First-principles data

MoW3 (space group Fm-3m), on the lattice of Nb3Mo
functional: r2SCAN meta-GGA
remark: doubtful
avg. Fermi velocity vF: 5.083 10⁵ m/s

Sb2Te3, two-dimensional (2D) nanosheet
functional: DFT-LDA
E_vac − E_VBM: 5.15 eV

CrMnO4, two-dimensional (2D) nanosheet
functional: DFT (PBEsol)
remark: doubtful
magnetic moment: 0.83 μB/atom

Al3P2As (space group P3m1)
functional: DFT (PBE)
remark: without LO-TO splitting
maximum zone-center phonon frequency (no LO-TO splitting): 427 1/cm

PbSnS2 (space group P4/mmm)
functional: DFT (PBE)
remark: doubtful: it includes the strain energy of another functional's geometry
relative energy vs. R-3m ordering: 0.289 meV/atom

rhombohedral Li4SrCTe (space group R3m)
functional: AM05
heat of formation: -0.20 eV atom⁻¹

GaAs, +1% biaxial strain in the (110) plane
functional: CHGNet 0.3.0 (machine-learned potential)
volume: 24.0 Å3/atom
lab value: unstrained GaAs (F-43m): volume 22.59 Å³/atom (diffraction)

MgHgAl4O8 (space group F-43m)
functional: DFT (PBEsol)
density ρ: 5.340 g/cc
average nearest-neighbour interatomic distance: 1.950 Å
length of lattice vector a: 8.307 Å
mean bond length between the Hg site and its 4 nearest neighbours: 2.114 Å

orthorhombic CuRb2Cl4 (space group Cmce), +2% biaxial strain in the (001) plane, other dimensions held
functional: SevenNet-0 (machine-learned potential)
strain energy: 2.562 meV/atom
average of the two in-plane principal stresses (tension taken as positive): 0.652 GPa

cubic Al3GaN4 (space group P-43m), -3% biaxial strain in the (001) plane, other dimensions held
functional: DFT (PBEsol)
remark: without LO-TO splitting
maximum zone-center phonon frequency (no LO-TO splitting): 760 1/cm

cubic perovskite HfPbO3
functional: DFT (PBE)
theoretical band gap: 2.42 eV
lab value: HfPbO3 (perovskite, Pbam): band gap 3.4 eV (optical measurement)

B2 MgCe
functional: SCAN
remark: doubtful
DOS near EF (about ±0.2 eV): 3.868 states/eV per atom
DOS spin polarization near EF: 74.36 %

GaP
functional: GFN1-xTB (tight binding)
volume: 22.5 Å3/atom
lab value: volume 20.24 Å³/atom (diffraction)

trigonal HgCdS2 (space group P3m1)
functional: DFT (PBEsol)
length of lattice vector a: 4.145 Å
lattice constant c: 13.52 Å
density ρ: 6.229 g/cc
average nearest-neighbour interatomic distance: 2.534 Å

rhombohedral IrPd (space group R-3m)
functional: DFT (PBEsol)
DOS near EF (about ±0.2 eV): 1.242 states/eV per atom
avg. Fermi velocity vF: 4.055 10⁵ m/s

A15 V3Ge (space group Pm-3n)
functional: r2SCAN meta-GGA
remark: doubtful: it includes the strain energy of another functional's geometry
heat of formation: -0.38 eV atom⁻¹
lab value: formation enthalpy -141.2 kJ/mol (cubic, 298 K)